DFT results

SevenNet-l3i5 (machine-learned potential) gives trigonal NiAgAl3 [P3m1] an arithmetic mean of the Voigt and Reuss shear moduli of 38.14 GPa, an E_VRH of 102.9 GPa, an elastic constant C11 of 176.8 GPa, an elastic constant C12 of 95.37 GPa, an elastic constant C13 of 82.21 GPa and an elastic constant C33 of 157.1 GPa.
PET-OMAD-S (machine-learned potential) predicts that Mg2Zn2SeTe3 [Fmm2] has an arithmetic mean of the Voigt and Reuss shear moduli of 16.70 GPa, an E_VRH of 44.40 GPa, a ν_VRH of 0.329, a longitudinal wave speed cL in a polycrystal of 3.773 km s⁻¹, a polycrystalline shear wave velocity of 1.904 km s⁻¹ and a Debye temperature derived from elastic moduli of 207.2 K.
PW91 predicts that orthorhombic TaNbBi2 [Imm2] has an arithmetic mean of the Voigt and Reuss shear moduli of 43.08 GPa, an E_VRH of 114.7 GPa, a ν_VRH of 0.331, a longitudinal wave speed cL in a polycrystal of 3.751 km s⁻¹, a polycrystalline shear wave velocity of 1.884 km s⁻¹ and a Debye temperature derived from elastic moduli of 219.1 K.
PET-OMat-S+D3(BJ) (machine-learned potential) predicts that rhombohedral BiSbSe3 [R3m] has an arithmetic mean of the Voigt and Reuss shear moduli of 19.21 GPa, an E_VRH of 49.48 GPa, an elastic constant C11 of 76.92 GPa, an elastic constant C12 of 24.96 GPa, an elastic constant C13 of 26.27 GPa and an elastic constant C33 of 48.86 GPa.
GFN1-xTB (tight binding) gives monoclinic Ga7P6As [Cm] an arithmetic mean of the Voigt and Reuss shear moduli of 36.74 GPa, an E_VRH of 93.23 GPa, a ν_VRH of 0.269, a hardness (Vickers, empirical estimate) of 5.548 GPa, a longitudinal wave speed cL in a polycrystal of 5.449 km s⁻¹ and a polycrystalline shear wave velocity of 3.064 km s⁻¹.
SevenNet-0 (machine-learned potential) predicts that ScAlN2 [P3m1] (on the lattice of InAlN2) has an arithmetic mean of the Voigt and Reuss shear moduli of 62.37 GPa, an E_VRH of 160.6 GPa, an elastic constant C11 of 216.6 GPa, an elastic constant C12 of 78.79 GPa, an elastic constant C13 of 76.49 GPa and an elastic constant C33 of 239.7 GPa.
PET-MAD-S 1.6 (machine-learned potential) gives CdZnCl4 [I-4] an arithmetic mean of the Voigt and Reuss shear moduli of 3.10 GPa, an E_VRH of 8.13 GPa, an elastic constant C11 of 10.86 GPa, an elastic constant C12 of 3.94 GPa, an elastic constant C13 of 9.86 GPa and an elastic constant C33 of 14.93 GPa.
DFT (PBE) predicts that trigonal Al4AsSb3 [P3m1] has an arithmetic mean of the Voigt and Reuss shear moduli of 29.68 GPa, an E_VRH of 74.86 GPa, an elastic constant C11 of 94.93 GPa, an elastic constant C12 of 34.23 GPa and an elastic constant C13 of 25.08 GPa.
EAM (force field) predicts that Ti [P6/mmm] has an arithmetic mean of the Voigt and Reuss shear moduli of 32.28 GPa, an E_VRH of 87.99 GPa, an elastic constant C11 of 178.7 GPa, an elastic constant C12 of 100.5 GPa, an elastic constant C13 of 47.25 GPa and an elastic constant C33 of 214.7 GPa. Experiment gives it a shear modulus of 60 GPa (polycrystal, resonant ultrasound), a Young's modulus of 152 GPa (polycrystal, resonant ultrasound), a C11 of 178.9 GPa (300 K, measured polycrystal stiffness), a C12 of 90.2 GPa (300 K, measured polycrystal stiffness), a C13 of 60.8 GPa (300 K, measured polycrystal stiffness) and a C33 of 228.4 GPa (300 K, measured polycrystal stiffness).
MACE-MPA-0 (machine-learned potential) gives tetragonal NaLiFe2P2 [P4mm] an arithmetic mean of the Voigt and Reuss shear moduli of 36.67 GPa, an E_VRH of 88.23 GPa, an elastic constant C11 of 136.6 GPa, an elastic constant C12 of 42.40 GPa, an elastic constant C13 of 25.15 GPa and an elastic constant C33 of 49.16 GPa.
MACE-MPA-0 (machine-learned potential) predicts that tetragonal CaTiO2Te [P4/mmm] has an arithmetic mean of the Voigt and Reuss shear moduli of 29.13 GPa, an E_VRH of 77.72 GPa, an elastic constant C11 of 211.5 GPa, an elastic constant C12 of 115.3 GPa, an elastic constant C13 of 8.27 GPa and an elastic constant C33 of 105.5 GPa.
PET-OMat-S (machine-learned potential) gives orthorhombic TaRuRhCo [Pmmm] an arithmetic mean of the Voigt and Reuss shear moduli of 125.2 GPa, an E_VRH of 320.9 GPa, a ν_VRH of 0.281, a longitudinal wave speed cL in a polycrystal of 5.575 km s⁻¹, a polycrystalline shear wave velocity of 3.075 km s⁻¹ and a Debye temperature derived from elastic moduli of 424.2 K.
PET-OMAD-S (machine-learned potential) gives rhombohedral Cd6Se5Te [R3] an arithmetic mean of the Voigt and Reuss shear moduli of 13.90 GPa, an E_VRH of 38.07 GPa, an elastic constant C11 of 67.10 GPa, an elastic constant C12 of 41.43 GPa, an elastic constant C13 of 35.08 GPa and an elastic constant C33 of 78.79 GPa.
SevenNet-0 (machine-learned potential) predicts that trigonal MgZnSbI [P3m1] (remark: doubtful: it relaxed to a cell whose proportions differ from the given one's by over 8%) has an arithmetic mean of the Voigt and Reuss shear moduli of 7.90 GPa, an E_VRH of 21.94 GPa, an elastic constant C11 of 40.21 GPa, an elastic constant C12 of 28.33 GPa, an elastic constant C13 of 24.93 GPa and an elastic constant C33 of 64.45 GPa.
GFN1-xTB (tight binding) gives cubic GaAs [Pa-3] (constrained to the InAs lattice) an arithmetic mean of the Voigt and Reuss shear moduli of 25.11 GPa, an E_VRH of 61.23 GPa, an elastic constant C11 of 73.11 GPa, an elastic constant C12 of 17.98 GPa, an elastic constant C44 of 23.60 GPa and a ν_VRH of 0.219. Experiment gives unstrained GaAs (F-43m) a shear modulus of 47 GPa (polycrystal, 298 K). Experiment gives unstrained GaAs (sphalerite, F-43m) a Poisson's ratio of 0.29. Experiment gives unstrained GaAs (zincblende, F-43m) a Young's modulus of 120 GPa.
DFT (PBEsol) gives tetragonal Sn3Si [P-4m2] an arithmetic mean of the Voigt and Reuss shear moduli of 26.84 GPa, an E_VRH of 68.27 GPa, an elastic constant C11 of 88.37 GPa, an elastic constant C12 of 24.44 GPa, an elastic constant C13 of 36.48 GPa and an elastic constant C33 of 77.24 GPa.
PET-OMat-S (machine-learned potential) gives Na5Cl4Br [I4/mmm] an arithmetic mean of the Voigt and Reuss shear moduli of 13.42 GPa, an E_VRH of 33.37 GPa, an elastic constant C11 of 38.51 GPa, an elastic constant C12 of 14.91 GPa, an elastic constant C13 of 10.97 GPa and an elastic constant C33 of 43.93 GPa.
DFT (PBEsol) predicts that tetragonal Hg3SSe2 [I-4m2] (constrained to the Cd3SSe2 lattice) has an arithmetic mean of the Voigt and Reuss shear moduli of 13.20 GPa, an E_VRH of 36.98 GPa, an elastic constant C11 of 86.40 GPa, an elastic constant C12 of 43.09 GPa, an elastic constant C13 of 57.44 GPa and an elastic constant C33 of 70.79 GPa.
PET-OMat-S (machine-learned potential) gives trigonal Mg3Zn5S7Se [P3m1] an arithmetic mean of the Voigt and Reuss shear moduli of 25.62 GPa, an E_VRH of 67.39 GPa, an elastic constant C11 of 97.63 GPa, an elastic constant C12 of 46.22 GPa, an elastic constant C13 of 36.92 GPa and an elastic constant C33 of 112.1 GPa.
PET-OMat-S (machine-learned potential) gives W2GeSi3 [P2/m] an arithmetic mean of the Voigt and Reuss shear moduli of 147.0 GPa, an E_VRH of 354.8 GPa, a ν_VRH of 0.206, a longitudinal wave speed cL in a polycrystal of 6.212 km s⁻¹, a polycrystalline shear wave velocity of 3.779 km s⁻¹ and a Debye temperature derived from elastic moduli of 514.5 K.
MACE-MPA-0 (machine-learned potential) predicts that orthorhombic LaTaCoAu [Amm2] has an arithmetic mean of the Voigt and Reuss shear moduli of 22.05 GPa, an E_VRH of 60.93 GPa, a ν_VRH of 0.382, a longitudinal wave speed cL in a polycrystal of 3.172 km s⁻¹, a polycrystalline shear wave velocity of 1.388 km s⁻¹ and a Debye temperature derived from elastic moduli of 169.4 K.
PET-OMAD-S (machine-learned potential) gives tetragonal In5GaBi6 [P-4m2] an arithmetic mean of the Voigt and Reuss shear moduli of 13.18 GPa, an E_VRH of 35.75 GPa, an elastic constant C11 of 61.24 GPa, an elastic constant C12 of 44.63 GPa, an elastic constant C13 of 32.29 GPa and an elastic constant C33 of 44.65 GPa.
SevenNet-0+D3(BJ) (machine-learned potential) predicts that monoclinic GaAlSe3 [Cm] has an arithmetic mean of the Voigt and Reuss shear moduli of 19.03 GPa, an E_VRH of 51.35 GPa, a ν_VRH of 0.349, a longitudinal wave speed cL in a polycrystal of 4.050 km s⁻¹, a polycrystalline shear wave velocity of 1.951 km s⁻¹ and a Debye temperature derived from elastic moduli of 232.5 K.
MACE-MPA-0 (machine-learned potential) predicts that MgZnSe2 [R3m] has an arithmetic mean of the Voigt and Reuss shear moduli of 20.79 GPa, an E_VRH of 54.88 GPa, an elastic constant C11 of 84.88 GPa, an elastic constant C12 of 37.37 GPa, an elastic constant C13 of 30.26 GPa and an elastic constant C33 of 92.22 GPa.